First-principles data

Calculations on Sc2TiZn3 (Cmmm) with PBEsol yield a longitudinal speed of sound in a polycrystal of 5.382 km/s, a transverse speed of sound in a polycrystal of 2.948 km/s and an elastic Debye temperature of 381.5 K. Calculations on hexagonal SrMgAl4 (No. 191) with PET-MAD-S 1.6 (machine-learned potential) yield a lowest optical phonon at the zone centre (negative if imaginary) of 102.1 cm⁻¹. Calculations on rhombohedral MgHg4S4Se (No. 160) (+1.6% equibiaxial strain in (0001), other strain components zero) with HISS yield a calculated band gap of 1.14 eV. With PBEsol, we obtain for Cd3Sn3Se2Te4 (C2/m) (on the lattice of Pb3Sn3Se2Te4) (remark: without LO-TO splitting) a top optical phonon of 127 cm-1. Calculations on Ba2AgAs (R-3m) with LDA yield a calculated band gap of 0.65 eV. Calculations on TlSbF6 (C2/m) with PBEsol yield a shortest distance from Sb to its first shell of neighbours of 1.906 Å and a longest distance from Sb to its first shell of neighbours of 1.911 Å. With PBEsol, we obtain for trigonal BaRhO6I (No. 149) (+2.25% [11-20]/[0001] shear strain) a calculated band gap of 1.31 eV. With r²SCAN, we obtain for trigonal InAl5As3P3 (No. 156) a volume of 22.5 Å³/atom. With HSE06, we obtain for rhombohedral thallium(I) nitrate (No. 160) a volume of 18.4 Å³/atom. When TlNO3 (Pnma) is measured, the volume is 15.61 Å³/atom (300 K, diffraction). With r²SCAN+D4, we obtain for orthorhombic In2GaBAs4 (No. 25) (remark: doubtful: the gap is so narrow that the bands may be inverted) a mean electron mass of 0.03 m_e. With ωB97X, we obtain for SiC (P-6m2) (-0.5% uniaxial strain along [11-20]) a calculated band gap of 7.19 eV. As measured, unstrained SiC (4H, P63mc) has a band gap of 3.27 eV. With r²SCAN, we obtain for monoclinic Ba2Al2O5 (No. 12) a volume of 14.1 Å³/atom. With PBEsol+SOC, we obtain for trigonal ZrNb2MoS8 (No. 156) a net moment of 0.00 μB/atom. With HISS, we obtain for monoclinic Sc4CB (No. 10) (at the lattice parameters of Sc4CN) a density of states within about 0.2 eV of the Fermi level of 0.530 states/eV per atom. With r²SCAN+rVV10, we obtain for h-boron nitride (+4.5% [1-100]/[0001] shear strain) (remark: doubtful: the differences between the cells may be largely numerical noise or rounding; without LO-TO splitting) a top optical phonon of 1370 cm-1. Measurements on unstrained BN (hexagonal, AA' stacking, P63/mmc) find a highest zone-centre phonon of 1367 cm⁻¹ (infrared spectroscopy). Calculations on Ga2AlPSb2 (Imm2) with r²SCAN (remark: without LO-TO splitting) yield a top optical phonon of 376 cm-1. Calculations on double perovskite strontium aluminum niobate (+1.5% strain applied along the [111] axis) with PET-MAD-S 1.6+D3(BJ) (machine-learned potential) yield an energy relative to the unstrained cell of 2.409 meV/atom and a uniaxial stress, positive in tension of 4.377 GPa. With MS0, we obtain for tetragonal InGaAl2N4 (No. 82) (+3% equibiaxial strain in (001), other strain components zero) an energy relative to the unstrained cell of 24.21 meV/atom and a mean in-plane stress, positive in tension of 10.68 GPa. Calculations on trigonal ScTi2N3 (No. 164) with PBEsol (remark: doubtful: two programs disagree under PBEsol) yield an elastic constant C11 of 512.5 GPa. With r²SCAN, we obtain for B1 indium phosphide (-0.75% strain applied along the [111] axis) a density of states within about 0.2 eV of the Fermi level of 0.501 states/eV per atom, a mean Fermi velocity of 7.055 10⁵ m/s, an energy relative to the unstrained cell of 0.393 meV/atom and a uniaxial stress, positive in tension of -0.775 GPa. Calculations on Zn7Se4S2Te (Cm) with HSE06 yield a volume of 23.0 Å³/atom. With HSE06, we obtain for orthorhombic calcium orthostannate (No. 55) (+3% equibiaxial strain in (001)) a longest distance from Ca to its first shell of neighbours of 2.859 Å and a strain normal to the (001) plane of -1.419 %. Calculations on LiCaSeCl (R3m) with PET-OMAD-S (machine-learned potential) yield a volume of 29.2 Å³/atom. With PBEsol, we obtain for MnBeZn2O4 (I-42m) (-2.4% uniaxial strain along [110], other dimensions held) a calculated band gap of 0.00 eV.